Calculated properties

With WC, we obtain for Cd2MgF6 in P-3m1 an electron band mass of 0.45 m0.

Calculations on BaCs in C2/m, #12 with r²SCAN yield a DOS near E<sub>F</sub> (about ±0.2 eV) of 1.397 states/eV per atom.

With LDA, we obtain for W2MoSi6 in C222 (+1.5% biaxial strain in the (001) plane) an average volume per atom of 13.4 Å³ per atom.

Calculations on Co<sub>2</sub>Sc in Fd-3m, #227 with PBE yield an average volume per atom of 13.7 Å³ per atom. In the lab, Co2Sc (Fd-3m) shows a volume of 13.63 Å³/atom (diffraction).

With GLLB-SC, we obtain for HgPbSe<sub>2</sub> in P3m1, #156 a harmonic average of the effective mass of holes over crystal directions of 0.630 m0.

With PBEsol, we obtain for Al<sub>2</sub>FeRh in Fm-3m, #225 an average Fermi velocity of 3.933 10⁵ m/s, a G<sub>VRH</sub> of 115.3 GPa, a polycrystalline Young's modulus (Hill) of 290.2 GPa, an elastic stiffness c11 of 331.1 GPa, an elastic stiffness c12 of 135.2 GPa and an elastic stiffness c44 of 128.5 GPa.

Calculations on Cd<sub>2</sub>HgMg<sub>2</sub>Te<sub>6</sub>Zn in C2, #5 (+1% biaxial strain in the (100) plane, other dimensions held) with PBE+D3(BJ) yield a harmonic average of the effective mass of holes over crystal directions of 0.161 m0.

Calculations on LuTlSSe in R3m with r²SCAN yield an electron band mass of 0.87 m0.

With vdW-DF, we obtain for O<sub>8</sub>Si<sub>3</sub>Sn in P2/m, #10 (+0.75% uniaxial strain along [001]) a harmonic average of the effective mass of holes over crystal directions of 1.438 m0.

With PBEsol, we obtain for FeTe<sub>2</sub>Zr<sub>6</sub> in P-62m, #189 (+1.5% uniaxial strain along [1-100]) a cell length a of 7.814 Å, a c-axis length of 3.546 Å, a theoretical density of 7.681 g/cm³, an average nearest-neighbour interatomic distance of 2.780 Å, a shortest Te–neighbor distance in the first coordination shell of 2.944 Å and a longest Te bond length in the first coordination shell of 3.048 Å. Measurements on unstrained FeTe2Zr6 (P-62m) find a = 7.757, c = 3.625 Å (powder XRD).

Calculations on Cd2STe in P3m1 with PET-OMat-S (machine-learned potential) yield an average volume per atom of 31.0 Å³ per atom.

With optB88-vdW, we obtain for As<sub>3</sub>B<sub>2</sub>Sc in P-6m2, #187 (on the lattice of AlB2As3) a DOS near E<sub>F</sub> (about ±0.4 eV) of 0.492 states/eV per atom.

Calculations on Hf<sub>2</sub>O<sub>9</sub>Sr<sub>3</sub>Zr in P4/mmm, #123 with SevenNet-0 (machine-learned potential) yield an enthalpy of formation of -3.34 eV/atom.

Calculations on delafossite CuO<sub>2</sub>Y in R-3m, #166 with PBEsol+SOC yield a theoretical energy gap of 2.54 eV. As measured, CuO2Y (phase not stated) has an optical gap of 3.5 eV.

With SevenNet-0 (machine-learned potential), we obtain for MgO<sub>2</sub>Zn in Cm, #8 (Cm order with 50% unlike pairs) an enthalpy of formation of -2.07 eV/atom.

Calculations on Mg5STe4 in I4/mmm with vdW-DF-C09 yield a theoretical lowest direct bandgap of 0.888 eV.

With HSE06@PBE, we obtain for B<sub>3</sub>GaN<sub>2</sub>P<sub>2</sub> in P3m1, #156 a theoretical lowest direct bandgap of 1.478 eV.

Calculations on BiHf<sub>2</sub>KO<sub>6</sub> in I-42m, #121 with MACE-MPA-0 (machine-learned potential) (remark: without LO-TO splitting) yield an ω<sub>max</sub>(Γ) of 748 cm^-1.

Calculations on BInSb<sub>2</sub> in P-4m2, #115 (+3% biaxial strain in the (100) plane, other dimensions held) with PBEsol yield an average nearest-neighbour interatomic distance of 2.509 Å, a shortest In–neighbor distance in the first coordination shell of 2.815 Å and a longest In bond length in the first coordination shell of 2.818 Å.

Calculations on ScAlO<sub>3</sub> (scandium aluminate) in C2/m, #12 (-2.25% biaxial strain in the (001) plane) with PBE (remark: doubtful) yield an electron band mass of 1.37 m0.

Calculations on Ni3Al2TiO8 in Pmc21 with PBE+U yield an average volume per atom of 10.5 Å³ per atom.

With r2SCAN+rVV10, we obtain for Bi<sub>5</sub>GaIn<sub>4</sub> in I-4m2, #119 (remark: doubtful) a DOS near E<sub>F</sub> (about ±0.2 eV) of 0.090 states/eV per atom.

With MACE-MPA-0 (machine-learned potential), we obtain for Al<sub>2</sub>CoNbNi<sub>2</sub> in Amm2, #38 (remark: doubtful: it relaxed to a cell whose proportions differ from the given one's by over 8%) an enthalpy of formation of -0.38 eV/atom.

Calculations on MgSnN2 in P3m1 (-2% biaxial strain in the (0001) plane) with PBE yield a theoretical energy gap of 0.00 eV. As measured, unstrained MgSnN2 (alloy, Fm-3m) has a band gap of 2.3 eV.